## CoAuP (P4/nmm)
r²SCAN results
density of states within about 0.2 eV of the Fermi level: 0.665 states/eV per atom

## Mn₃Ir (Pm3̄n)
r²SCAN results
remark: not the ground state; doubtful
density of states within about 0.2 eV of the Fermi level: 1.013 states/eV per atom

## Ti₂Co₃Al (P4/mmm)
AM05 results
density of states within about 0.2 eV of the Fermi level: 0.890 states/eV per atom
spin polarisation near the Fermi level: 20.57 %
largest spin moment on one atom: 0.793 μB

## LaTiN₂ (P4/mmm)
DFT-LDA results
density of states within about 0.2 eV of the Fermi level: 0.505 states/eV per atom
mean Fermi velocity: 2.759 10⁵ m/s

## La4Pd2Zn2BC (I4/mmm)
optB88-vdW results
density of states within about 0.2 eV of the Fermi level: 0.684 states/eV per atom

## FeB (Pnma), on the lattice of VB
PBEsol+SOC results
density of states within about 0.2 eV of the Fermi level: 0.918 states/eV per atom
largest spin moment on one atom: 1.790 μB
largest orbital moment on one atom, in size: 0.037 μB
expt.: unstrained FeB (Pnma): ordered moment 1.1 μB (for Fe, 4 K, magnetisation)

## SiNbC2 (I41/amd)
DFT-LDA results
density of states within about 0.2 eV of the Fermi level: 0.414 states/eV per atom

## WRh (P4/mmm)
r²SCAN results
density of states within about 0.2 eV of the Fermi level: 0.442 states/eV per atom
mean Fermi velocity: 7.917 10⁵ m/s
Drude plasma energy (mean over directions): 7.237 eV
Drude plasma energy (in the basal plane): 7.447 eV
Drude plasma energy (along c): 6.800 eV
resistivity times mean free path, ρλ (mean over directions): 7.830 10⁻¹⁶ Ω m²

## CaMgPd₂Si₂ (P3̄m1), on the lattice of CaMgPd2Ga2
GGA-PBEsol results
density of states within about 0.2 eV of the Fermi level: 0.432 states/eV per atom
Drude plasma energy (mean over directions): 5.315 eV
Drude plasma energy (in the basal plane): 6.109 eV
Drude plasma energy (along c): 3.178 eV
resistivity times mean free path, ρλ (mean over directions): 12.50 10⁻¹⁶ Ω m²
resistivity times mean free path, ρλ (in the basal plane): 9.870 10⁻¹⁶ Ω m²

## Zr₄NiGa (I422)
WC results
density of states within about 0.2 eV of the Fermi level: 1.169 states/eV per atom

## Zr₃Sb (Pm3̄m)
rSCAN results
density of states within about 0.2 eV of the Fermi level: 1.285 states/eV per atom
mean Fermi velocity: 3.156 10⁵ m/s

## MgCu₂Zn₄ (I4/mmm)
GGA-PBEsol results
density of states within about 0.2 eV of the Fermi level: 0.306 states/eV per atom

## ZrHfS3Te (P3m1), +0.5% biaxial strain in the (0001) plane
HSE results
density of states within about 0.2 eV of the Fermi level: 0.131 states/eV per atom

## VGeSb (I4mm), on the lattice of VGeAs
HSEsol results
density of states within about 0.2 eV of the Fermi level: 0.125 states/eV per atom

## ScRuRh₂B (P4/mmm)
HSE results
density of states within about 0.2 eV of the Fermi level: 0.332 states/eV per atom

## Ti₃Ir₂Si₃ (P6̄2m), on the lattice of Ti3Ir2Ge3
HSE results
density of states within about 0.2 eV of the Fermi level: 0.560 states/eV per atom

## La₂SnN (R3̄m), on the lattice of Y2SnN
DFT-LDA results
density of states within about 0.2 eV of the Fermi level: 0.663 states/eV per atom
mean Fermi velocity: 4.143 10⁵ m/s

## K₃NaN₄I₂ (Cm)
r2SCAN+SOC results
density of states within about 0.2 eV of the Fermi level: 0.606 states/eV per atom

## TaPt (P4/mmm)
HISS results
density of states within about 0.2 eV of the Fermi level: 0.347 states/eV per atom
mean Fermi velocity: 8.531 10⁵ m/s
shear modulus (Hill average): 144.6 GPa
Young's modulus (Hill average): 370.5 GPa
elastic constant C11: 565.5 GPa
elastic constant C12: 98.51 GPa

## AgCuPS4 (I-4)
r2SCAN+rVV10 results
density of states within about 0.2 eV of the Fermi level: 0.633 states/eV per atom

## TaCo2Ga (Fm-3m)
DFT-LDA results
density of states within about 0.2 eV of the Fermi level: 0.838 states/eV per atom
mean Fermi velocity: 2.205 10⁵ m/s
spin polarisation near the Fermi level: -9.76 %
largest spin moment on one atom: 0.754 μB

## InSn (Pm-3m)
GGA-PBEsol results
density of states within about 0.2 eV of the Fermi level: 0.535 states/eV per atom
mean Fermi velocity: 13.01 10⁵ m/s
Drude plasma energy (mean over directions): 10.51 eV
resistivity times mean free path, ρλ (mean over directions): 6.609 10⁻¹⁶ Ω m²

## Nb₂H (C2/m)
r²SCAN results
density of states within about 0.2 eV of the Fermi level: 0.554 states/eV per atom
mean Fermi velocity: 5.157 10⁵ m/s
Drude plasma energy (mean over directions): 6.386 eV
resistivity times mean free path, ρλ (mean over directions): 8.182 10⁻¹⁶ Ω m²

## NbRu₂Pt (P4/mmm), +1.12% shear strain between [100] and [001]
HSE results
density of states within about 0.2 eV of the Fermi level: 0.465 states/eV per atom
mean Fermi velocity: 6.520 10⁵ m/s
energy relative to the unstrained cell: 1.330 meV/atom
shear stress: 2.667 GPa

## Co2PdSn4 (R-3m), +2.25% biaxial strain in the (0001) plane
MGGAC results
density of states within about 0.2 eV of the Fermi level: 0.623 states/eV per atom

## ZnNbF₆ (P312), at 10 GPa
r²SCAN results
density of states within about 0.2 eV of the Fermi level: 1.263 states/eV per atom

## MoPd₂ (Cmcm)
WC results
density of states within about 0.2 eV of the Fermi level: 0.567 states/eV per atom

## Sc₃InS (Pm3̄m)
LAK results
density of states within about 0.2 eV of the Fermi level: 0.550 states/eV per atom

## Ta5Al (Cmmm)
r2SCAN+D3(BJ)-ATM results
density of states within about 0.2 eV of the Fermi level: 0.918 states/eV per atom

## AgBiTe₂ (R3̄m)
DFT-LDA results
density of states within about 0.2 eV of the Fermi level: 0.196 states/eV per atom
mean Fermi velocity: 5.901 10⁵ m/s

## BaMgIn₃ (I4̄m2)
r2SCAN+rVV10 results
density of states within about 0.2 eV of the Fermi level: 0.304 states/eV per atom

## Sc₂SiTe (R3m), on the lattice of Sc2GeTe
r²SCAN results
density of states within about 0.2 eV of the Fermi level: 0.206 states/eV per atom
mean Fermi velocity: 4.039 10⁵ m/s
Drude plasma energy (mean over directions): 1.984 eV
Drude plasma energy (in the basal plane): 1.763 eV
Drude plasma energy (along c): 2.365 eV
resistivity times mean free path, ρλ (mean over directions): 60.64 10⁻¹⁶ Ω m²